[PET-OMAD-S (machine-learned potential)] hexagonal CaAuAs [No. 186]: bulk modulus K = 57 GPa
[DFT-PBEsol] monoclinic Zr2NbTiSi4 [No. 6]: bulk modulus K = 162 GPa
[PET-MAD-S 1.6 (machine-learned potential)] PtRh2 [I4/mmm]: bulk modulus K = 242 GPa [observed: Rh0.66Pt0.33 (fcc solid solution, Fm-3m): bulk modulus = 259 GPa (300 K, synchrotron XRD in diamond anvil cell)]
[rVV10] trigonal Pt3TeS2Se3 [No. 156]: bulk modulus K = 51 GPa
[rVV10] rhombohedral Lu2PbBr2 [No. 166]: bulk modulus K = 27 GPa
[DFT-PBEsol] trigonal Ba3SSe2 [No. 164]: bulk modulus K = 42 GPa
[DFT-PBEsol] orthorhombic Sc2HfO2 [No. 71]: bulk modulus K = 159 GPa
[PET-OMAD-S (machine-learned potential)] Ge2MgS2Te [P3m1]: bulk modulus K = 48 GPa
[PET-OMAD-S (machine-learned potential)] BaSrFe4P4 [Cmmm]: bulk modulus K = 91 GPa
[DFT-PBEsol] Zr4PdPtSi4 [C2/m]: bulk modulus K = 171 GPa
[MACE-MPA-0+D3(BJ) (machine-learned potential)] rhombohedral Cd2Mg5Se7 [No. 160]: bulk modulus K = 49 GPa
[DFT-PBEsol] Hg4MgSe4Te [Imm2]: bulk modulus K = 48 GPa
[DFT-PBEsol] tetragonal La2PtSe [No. 123]: bulk modulus K = 78 GPa
[DFT-PBEsol] tetragonal CaHfTiPt2 [No. 119]: bulk modulus K = 122 GPa
[DFT-r2SCAN] cubic HfGe [No. 225]: bulk modulus K = 125 GPa
[DFT-PBEsol] orthorhombic Ta2Co2Ir3Rh [No. 69]: bulk modulus K = 315 GPa
[HSE12s] tetragonal ZrIr2Zn [No. 123]: bulk modulus K = 224 GPa
[DFT-PBEsol] cubic Ba2LuVO6 [No. 225]: bulk modulus K = 156 GPa
[DFT-PBEsol] tetragonal YAu3Ge [No. 99]: bulk modulus K = 121 GPa
[DFT-PBEsol] tetragonal Ca2AgY [No. 99]: bulk modulus K = 31 GPa
[MACE-MPA-0 (machine-learned potential)] tetragonal RhNi2Zn3 [No. 123]: bulk modulus K = 145 GPa
[SevenNet-0 (machine-learned potential)] Zr2PdSi2 [Immm]: bulk modulus K = 157 GPa
[DFT-PBEsol] tetragonal TaNbCrRu [No. 99]: bulk modulus K = 252 GPa
[MACE-MPA-0 (machine-learned potential)] LaYMn2Co2Sb4 [C222] (remark: doubtful: it relaxed to a cell whose proportions differ from the given one's by over 8%): bulk modulus K = 79 GPa
[PET-OMAD-S (machine-learned potential)] rhombohedral Al5Bi2As2Sb [No. 160]: bulk modulus K = 51 GPa
[PET-MAD-S 1.6 (machine-learned potential)] hexagonal FrCdCl3 [No. 194]: bulk modulus K = 18 GPa
[PET-OMAD-S (machine-learned potential)] tetragonal LiCu2VSe4 [No. 111]: bulk modulus K = 23 GPa
[SevenNet-l3i5 (machine-learned potential)] Ni2AgIn [P4/mmm]: bulk modulus K = 123 GPa
[CHGNet 0.3.0 (machine-learned potential)] tetragonal LaLuV2O8 [No. 119]: bulk modulus K = 111 GPa
[PET-MAD-S 1.6 (machine-learned potential)] LiGaF4 [Cmmm]: bulk modulus K = 68 GPa
[MACE-MPA-0 (machine-learned potential)] tetragonal Pt4Pd6LiAu [No. 139]: bulk modulus K = 160 GPa
[PET-OMAD-S (machine-learned potential)] orthorhombic TaPt [No. 51]: bulk modulus K = 253 GPa